{"compound": "Na2SrGeSb2(PO4)6", "space_group": "R3", "method": "DFT-r2SCAN", "ΔH_f [eV per atom]": -2.25}
{"compound": "Sc6Al4B9", "space_group": "P-3m1", "method": "DFT-r2SCAN", "ΔH_f [eV per atom]": -0.70}
{"compound": "In7Te10", "space_group": "R32", "method": "HSE06+D3", "ΔH_f [eV per atom]": -0.36}
{"compound": "Ta2Pd2C", "space_group": "P-3m1", "method": "DFT-r2SCAN", "ΔH_f [eV per atom]": -0.45}
{"compound": "Th5Ni2Sb4Te4", "space_group": "I-4", "method": "r2SCAN+rVV10", "ΔH_f [eV per atom]": -1.08}
{"compound": "LiFeVO4", "space_group": "Imma", "method": "r2SCAN+U", "ΔH_f [eV per atom]": -2.21}
{"compound": "RbKHf6Ti9C12O6", "space_group": "P312", "method": "DFT-PBEsol", "ΔH_f [eV per atom]": -1.53}
{"compound": "CoSnIrTe2S", "space_group": "P21", "method": "r2SCAN+rVV10", "ΔH_f [eV per atom]": -0.32}
{"compound": "tin(II) tungstate (SnWO4)", "space_group": "C2/c", "method": "DFT-HSE06", "ΔH_f [eV per atom]": -1.78, "experimental value": "SnWO4 (phase not stated): formation enthalpy = -1163 kJ/mol, or -2.009 eV/atom (298 K)"}
{"compound": "L12 TiAl3", "space_group": "Pm-3m", "method": "DFT-PBEsol", "ΔH_f [eV per atom]": -0.37, "experimental value": "TiAl3 (I4/mmm): formation enthalpy = -147.7 kJ/mol, or -0.3827 eV/atom (298 K, direct reaction calorimetry)"}
{"compound": "α-sodium ferrite", "space_group": "R-3m", "method": "r2SCAN+U+rVV10", "ΔH_f [eV per atom]": -1.80, "experimental value": "formation enthalpy = -698 kJ/mol (trigonal, 298 K)"}
{"compound": "Hf12C8Sb8Te", "space_group": "R3m", "method": "DFT-r2SCAN", "ΔH_f [eV per atom]": -0.75}
{"compound": "Ba3Sr(O2)4", "space_group": "Cmmm", "method": "r2SCAN+rVV10", "ΔH_f [eV per atom]": -2.15}
{"compound": "L12 Fe3Pt", "space_group": "Pm-3m", "method": "DFT-r2SCAN", "ΔH_f [eV per atom]": -0.15}
{"compound": "Na2Ca3(O2)4", "space_group": "C2/c", "method": "DFT-HSE06", "ΔH_f [eV per atom]": -1.68}
{"compound": "TbLu3Br6", "space_group": "P2/m", "method": "r2SCAN+rVV10", "ΔH_f [eV per atom]": -1.65}
{"compound": "Tl3BaCdTa3O14", "space_group": "R-3m", "method": "DFT-PBEsol", "ΔH_f [eV per atom]": -2.04}
{"compound": "NiHfF7", "space_group": "P2_12_12_1", "method": "r2SCAN+rVV10", "ΔH_f [eV per atom]": -3.11}
{"compound": "chalcopyrite lithium indium ditelluride", "method": "DFT-r2SCAN", "ΔH_f [eV per atom]": -0.78}
{"compound": "NaPt8", "space_group": "C2/m", "method": "DFT-r2SCAN", "ΔH_f [eV per atom]": -0.09}
{"compound": "KTi3N4", "space_group": "R-3m", "method": "DFT-r2SCAN", "ΔH_f [eV per atom]": -1.53}
{"compound": "Sr3AlN3", "space_group": "P2_1/c", "method": "r2SCAN+rVV10", "ΔH_f [eV per atom]": -0.98}
{"compound": "Pr8O7Br8", "space_group": "P-4m2", "method": "r2SCAN+rVV10", "ΔH_f [eV per atom]": -3.04}
{"compound": "Sr3Ge2Sb4", "space_group": "P2_1/c", "method": "DFT-r2SCAN", "ΔH_f [eV per atom]": -0.77}